{"compound": "tetragonal ordered Cs0.5K0.5YCdN2", "space_group": "I-42m, tetragonal", "system": "(001)-plane biaxial strain: +0.8%", "method": "DFT (PBEsol)", "volume [Å³/atom]": 23.4}
{"compound": "hexagonal DyLaRu6C4", "space_group": "P6/mmm, hexagonal", "system": "(11-20)-plane biaxial strain: +2.4%", "method": "PET-OMat-S (machine-learned potential)", "volume [Å³/atom]": 13.3}
{"compound": "hexagonal GdCuPb", "space_group": "P6_3/mmc, hexagonal", "method": "DFT (PBE)", "volume [Å³/atom]": 23.6}
{"compound": "orthorhombic Na5LiS6", "space_group": "Amm2, orthorhombic", "method": "DFT (PBE)", "volume [Å³/atom]": 22.0}
{"compound": "orthorhombic ordered InP0.5As0.5", "space_group": "Pmn2_1, orthorhombic", "method": "SevenNet-0+D3(BJ) (machine-learned potential)", "volume [Å³/atom]": 26.8}
{"compound": "rhombohedral YFe3", "space_group": "R-3m, rhombohedral", "method": "DFT (PBEsol)", "volume [Å³/atom]": 14.2}
{"compound": "4H-germanium", "system": "(0001)-plane biaxial strain: -1%", "method": "Tersoff (force field)", "volume [Å³/atom]": 22.3, "expt.": "unstrained Ge (Fd-3m): volume 22.63 Å³/atom (298 K, diffraction)"}
{"compound": "tetragonal GeSc2S4", "space_group": "I-4m2, tetragonal", "method": "DFT (PBEsol)", "volume [Å³/atom]": 19.9}
{"compound": "cubic Mn2Ir2O7", "space_group": "Fd-3m, cubic", "method": "PBE+U", "volume [Å³/atom]": 11.5}
{"compound": "gamma-silicon nitride", "space_group": "Fd-3m, cubic", "method": "revTPSS", "volume [Å³/atom]": 8.3, "expt.": "Si3N4 (P63/m): volume 10.42 Å³/atom (diffraction)"}
{"compound": "tetragonal ordered Rb0.5Li0.5Au", "space_group": "P4/mmm, tetragonal", "system": "4 GPa", "method": "BLYP", "volume [Å³/atom]": 22.6}
{"compound": "tetragonal HfTaNbC3", "space_group": "I4mm, tetragonal", "method": "LAK", "volume [Å³/atom]": 11.9}
{"compound": "hexagonal ZnGeN2 (zinc germanium nitride)", "space_group": "P-6m2, hexagonal", "method": "rVV10", "volume [Å³/atom]": 14.1, "expt.": "ZnGeN2 (Pna21): volume 11.40 Å³/atom (diffraction)"}
{"compound": "hexagonal YNb3C3", "space_group": "P-6m2, hexagonal", "method": "PET-OMAD-S (machine-learned potential)", "remark": "doubtful: it relaxed to a cell whose proportions differ from the given one's by over 8%", "volume [Å³/atom]": 15.7}
{"compound": "cubic Li2AgAl", "space_group": "F-43m, cubic", "method": "DFT-LDA", "volume [Å³/atom]": 14.5, "expt.": "volume 16.00 Å³/atom (diffraction)"}
{"compound": "Fe2PdZn", "space_group": "Pmm2", "method": "DFT (PBE)", "volume [Å³/atom]": 15.5}